According to r²SCAN+rVV10, the (102) facet of tetragonal BaAg4Te3 (space group P4/mmm) has a valence band maximum below the vacuum level of 4.25 eV.

At the DFT-HSE06 level, orthorhombic K2ZnS2 (space group Ibam) shows a calculated smallest direct band-gap energy Eg,dir of 3.74 eV, a density of 2.60 g/cc and an E_hull (compound itself excluded from the hull) of -47 meV atom⁻¹. In the lab, K2ZnS2 (Ibam) shows a band gap of 3.9 eV (powder, diffuse reflectance).

According to AMSET in r²SCAN, 3R-CuAlO2 (temperature: 300, carriers: electrons, doping: 19) has an AMSET electron drift mobility at room temperature of 105 cm2/V·s, a Seebeck coefficient calculated with AMSET at room temperature and an electron concentration of 10¹⁹ cm⁻³ of -260 μV K⁻¹ and a (S²σ)_max (n-type, T = 300 K, AMSET) of 5.6 μW/(cm K²).

According to DFT-PBEsol, tetragonal Tb2CoGa8 (space group P4/mmm) has a density of 8.12 g/cc, an E_hull (compound itself excluded from the hull) of 7 meV atom⁻¹ and a DOS at EF of 0.34 per eV per atom.

At the DFT-PBEsol level, Cr3GaC2 (space group P63/mmc) shows a density of 6.89 g/cc, an E_hull (compound itself excluded from the hull) of 76 meV atom⁻¹ and a DOS at EF of 0.88 per eV per atom.

According to r²SCAN+D4, 1T-HfS2 has a bulk elastic modulus of 34 GPa. When it is measured, the bulk modulus is 31.9 GPa.

At the GLLB-SC level, monoclinic AlNbO4 shows a calculated Eg,dir − Eg (GLLB-SC) of 0.20 eV.

According to Boltzmann equation in r²SCAN, PbZrO4 (space group P2/c) (temperature: 300, grain: 20) has a Tr(κL)/3 at room temperature from DFT (r2SCAN) and the Boltzmann transport equation of 8.97 W/(m·K), a smallest principal value of the lattice thermal conductivity tensor at room temperature from the Boltzmann transport equation with r²SCAN of 6.97 W/(m·K), a κL,max/κL,min at room temperature (r2SCAN, BTE) of 1.48, a mean relative phonon linewidth at room temperature (BTE, r2SCAN) of 1.75 %, a coherence fraction κC/(κP + κC) at room temperature from r2SCAN BTE calculations of 4.08 % and a direction-averaged κL (r2SCAN, 300 K, 20 nm grains) of 3.61 W/(m·K).

At the DFT-r2SCAN level, orthorhombic PaTaO5 (space group Pbcm) shows a volume per atom of 14.3 Å3/atom.

At the DFT-r2SCAN level, orthorhombic Fe14CoSi (space group Cmmm) shows a shear modulus of 76 GPa and an elastic modulus of 199 GPa.

At the DFT-r2SCAN level, tetragonal LiCuO (space group I4/mmm) (remark: without LO-TO splitting) shows a highest optical phonon frequency at Γ of 625 cm-1.

At the a thermal average over PBEsol's bands (fitted to HSE06's) level, tetragonal ordered Sc0.5In0.5N (space group P-4m2) shows a HSE06 conductivity effective mass of electrons of 0.291 m0.

At the DFT-r2SCAN level, Rh4GaGe3 (space group R3) shows a volume per atom of 14.3 Å3/atom.

At the r²SCAN+rVV10 level, tetragonal Hf2Pd (space group I4/mmm) shows a magnetization M of 0.00 μB per atom.

At the r²SCAN+rVV10 level, monoclinic ZrNi3Ge2 (space group C2/m) (remark: the magnetic order is undecided) shows a largest atomic magnetic moment of 0.24 μ_B, a μ0M of 0.00 T, an absolute DOS spin polarization at EF of 0.00 % and an energy of the lowest non-ferromagnetic order relative to the ferromagnetic state of -2 meV per magnetic atom.

At the r²SCAN, from the optical spectrum level, RuCu2Al7 (space group P4/mnc) shows an intraband plasma frequency of 3.34 eV.